Rb5GeP3 (Pnma): theory against experiment

Volume: lab: 33.04 Å³/atom (diffraction) | calculated: r2SCAN+rVV10 32.29 Å³/atom